With LDA, we obtain for hexagonal CdTe (remark: without LO-TO splitting) a highest optical phonon frequency at Γ of 152 cm⁻¹. Measurements on CdTe (F-43m) find a highest zone-centre phonon of 141 cm⁻¹ (Raman scattering).

Calculations on Co3Si (P63/mmc) (+3% biaxial strain in the (10-10) plane) with PET-MAD-S 1.6 (machine-learned potential) (remark: without LO-TO splitting) yield a highest optical phonon frequency at Γ of 358 cm⁻¹.

With PBEsol, we obtain for tetragonal cadmium mercury selenide CdHg4Se5 (I-4m2) (remark: without LO-TO splitting) a highest optical phonon frequency at Γ of 178 cm⁻¹.

Calculations on triclinic Al2BaSiSe6 (P1) ((010)-plane biaxial strain: +1.2%) with HSE06 (remark: without LO-TO splitting) yield a highest optical phonon frequency at Γ of 447 cm⁻¹.

With HISS, we obtain for cubic intermetallic RuNiCuGa (F-43m) (remark: without LO-TO splitting) a highest optical phonon frequency at Γ of 254 cm⁻¹.

With PBEsol, we obtain for BaNiSn3 (I4mm) (-1% biaxial strain in the (001) plane) (remark: without LO-TO splitting) a highest optical phonon frequency at Γ of 207 cm⁻¹.

With PBEsol, we obtain for rhombohedral lithium lutetium niobium oxide LiLu2NbO6 (R3) (fixed LiLa2NbO6 cell) (remark: without LO-TO splitting) a highest optical phonon frequency at Γ of 683 cm⁻¹.

With r2SCAN+D3(BJ), we obtain for tetragonal rubidium gold iodide Rb5AuI4 (I4/mmm) (fixed Cs5AuI4 cell) (remark: without LO-TO splitting) a highest optical phonon frequency at Γ of 78 cm⁻¹.

With r²SCAN, we obtain for BaAg2Br8 (I422) (remark: doubtful: it relaxed to a cell whose proportions differ from the given one's by over 8%; without LO-TO splitting) a highest optical phonon frequency at Γ of 244 cm⁻¹.

Calculations on MgBeSn2P2As2 (P1) with r²SCAN (remark: without LO-TO splitting) yield a highest optical phonon frequency at Γ of 520 cm⁻¹.

Calculations on tetragonal intermetallic WCu2Al (P4mm) with MACE-MPA-0 (machine-learned potential) (remark: without LO-TO splitting) yield a highest optical phonon frequency at Γ of 273 cm⁻¹.

Calculations on RaPbSe2 (R-3m) with PET-MAD-S 1.6 (machine-learned potential) (remark: without LO-TO splitting) yield a highest optical phonon frequency at Γ of 145 cm⁻¹.

With PBEsol, we obtain for monoclinic NaAsTi2O6 (C2/m) (remark: without LO-TO splitting) a highest optical phonon frequency at Γ of 805 cm⁻¹.

Calculations on orthorhombic intermetallic NbMo (Cmmm) with PBEsol (remark: without LO-TO splitting) yield a highest optical phonon frequency at Γ of 252 cm⁻¹.

Calculations on Cd2HgSe2Te (P3m1) with Stillinger-Weber (force field) (remark: without LO-TO splitting) yield a highest optical phonon frequency at Γ of 249 cm⁻¹.

With r²SCAN, we obtain for tetragonal intermetallic BaGa3Sn (I4mm) (remark: without LO-TO splitting) a highest optical phonon frequency at Γ of 176 cm⁻¹.

Calculations on monoclinic zirconium titanium telluride ZrTiTe4 (P2/m) with r2SCAN+D3(BJ) (remark: without LO-TO splitting) yield a highest optical phonon frequency at Γ of 252 cm⁻¹.

Calculations on PtTe (R-3m) (+1.6% biaxial strain in the (0001) plane) with rVV10 (remark: without LO-TO splitting) yield a highest optical phonon frequency at Γ of 157 cm⁻¹. Experimentally, PtTe (R-3m) has a highest zone-centre phonon of 185.1 cm⁻¹ (film, Raman).

Calculations on Cd3ZnSe4 (R3m) (at 3 GPa) with Stillinger-Weber (force field) (remark: without LO-TO splitting) yield a highest optical phonon frequency at Γ of 328 cm⁻¹.

Calculations on tetragonal strontium lead phosphide SrPbP (P4/nmm) (under 4.5 GPa pressure) with PBEsol (remark: without LO-TO splitting) yield a highest optical phonon frequency at Γ of 341 cm⁻¹.

Calculations on orthorhombic RuMnCo2Sc2Ge4 (C222) with r²SCAN (remark: not the ground state; without LO-TO splitting) yield a highest optical phonon frequency at Γ of 326 cm⁻¹.

Calculations on trigonal intermetallic PdAuPtSn2 (P3m1) with PBEsol (remark: without LO-TO splitting) yield a highest optical phonon frequency at Γ of 198 cm⁻¹.

Calculations on orthorhombic intermetallic ZrPd5 (Cmmm) with PBEsol (remark: without LO-TO splitting) yield a highest optical phonon frequency at Γ of 205 cm⁻¹.

With PET-MAD-S 1.6 (machine-learned potential), we obtain for rhombohedral C3Si4Ge7 (R3m) (remark: without LO-TO splitting) a highest optical phonon frequency at Γ of 690 cm⁻¹.

Calculations on cubic intermetallic PdAl2 (Fm-3m) (under +4.5% shear between [110] and [001]) with PET-MAD-S 1.6 (machine-learned potential) (remark: without LO-TO splitting) yield a highest optical phonon frequency at Γ of 276 cm⁻¹.

Calculations on tetragonal intermetallic MgTi2Rh3 (P4/mmm) with HISS (remark: without LO-TO splitting) yield a highest optical phonon frequency at Γ of 341 cm⁻¹.

Calculations on trigonal strontium titanium lead oxide Sr3Ti2PbO9 (P-3m1) with r²SCAN (remark: without LO-TO splitting) yield a highest optical phonon frequency at Γ of 811 cm⁻¹.

With MACE-MPA-0 (machine-learned potential), we obtain for rhombohedral In5P2AsSb2 (R3m) (remark: without LO-TO splitting) a highest optical phonon frequency at Γ of 310 cm⁻¹.

Calculations on Mg4PtCuGe2 (P-6m2) with HSE06 (remark: without LO-TO splitting) yield a highest optical phonon frequency at Γ of 313 cm⁻¹.

Calculations on monoclinic intermetallic Ca2AuGa3 (Cm) with HSE06 (remark: without LO-TO splitting) yield a highest optical phonon frequency at Γ of 211 cm⁻¹.

With PBEsol, we obtain for K2AuH5 (I4mm) (remark: without LO-TO splitting) a highest optical phonon frequency at Γ of 2029 cm⁻¹.

Calculations on BeCd3STe3 (R3m) with PET-OMat-S (machine-learned potential) (remark: without LO-TO splitting) yield a highest optical phonon frequency at Γ of 457 cm⁻¹.